Computed values

* SnGe$_{8}$C [#160]: HISS cell volume per atom 21 Å³/atom
* CsKPdGe2 [P-6m2]: LDA cell volume per atom 39 Å³/atom
* K4H2ClBr [P2/m]: GGA-PBEsol cell volume per atom 28 Å³/atom
* Ca$_{2}$SF$_{2}$ [#139]: r²SCAN cell volume per atom 16 Å³/atom
* distrontium cuprate [#71]: r²SCAN cell volume per atom 15 Å³/atom; vs expt.: volume 14.54 Å³/atom (diffraction)
* Ca$_{3}$NF$_{3}$ [#11]: r²SCAN cell volume per atom 15 Å³/atom
* Zr3Mo3C4 [C2]: r²SCAN+D3(BJ)-ATM cell volume per atom 13 Å³/atom
* AuCuSi [F-43m]: LDA cell volume per atom 15 Å³/atom
* β-tin nitride [#176]: GGA-PBEsol cell volume per atom 17 Å³/atom
* LaFe$_{2}$Si [#166]: rVV10 cell volume per atom 19 Å³/atom
* FeNi$_{3}$Al$_{4}$ [#123], -2.4% biaxial strain in the (100) plane: EAM (force field) (remark: doubtful: this method may have relaxed the cell to another structure than the given one) cell volume per atom 14 Å³/atom
* SnGeO$_{2}$ [#4]: PET-OMat-S (machine-learned potential) cell volume per atom 17 Å³/atom
* BaSr$_{2}$Pb$_{3}$Se$_{5}$S [#1]: PET-MAD-S 1.6 (machine-learned potential) cell volume per atom 31 Å³/atom
* ZrIrPtAu [#47]: LDA cell volume per atom 16 Å³/atom
* Ra$_{2}$Mg$_{4}$Se$_{5}$S [#5]: PET-MAD-S 1.6 (machine-learned potential) cell volume per atom 27 Å³/atom
* W$_{3}$VCN [#44], -3% biaxial strain in the (010) plane: r²SCAN cell volume per atom 11 Å³/atom
* HfSiC2 [Pmc21]: GGA-PBEsol cell volume per atom 12 Å³/atom
* BaMg$_{2}$Zn$_{2}$ [#65]: r²SCAN+SOC cell volume per atom 26 Å³/atom
* Cs$_{2}$AlH$_{5}$ [#123]: PET-MAD-S 1.6 (machine-learned potential) cell volume per atom 20 Å³/atom
* HfNiCuIn [F-43m], -3% biaxial strain in the (001) plane: optB86b-vdW cell volume per atom 15 Å³/atom
* Pd$_{2}$Pt$_{2}$Al [#12]: MACE-MPA-0 (machine-learned potential) cell volume per atom 15 Å³/atom
* Ba$_{2}$ZnO$_{3}$ [#15]: rigid-ion Morse (force field) cell volume per atom 17 Å³/atom; vs expt.: volume 17.36 Å³/atom (diffraction)
* TiAu$_{3}$ [#166]: r²SCAN cell volume per atom 18 Å³/atom
* Hf$_{2}$NbSe$_{2}$Te$_{4}$ [#156], +0.5% uniaxial strain along [11-20]: rVV10 cell volume per atom 28 Å³/atom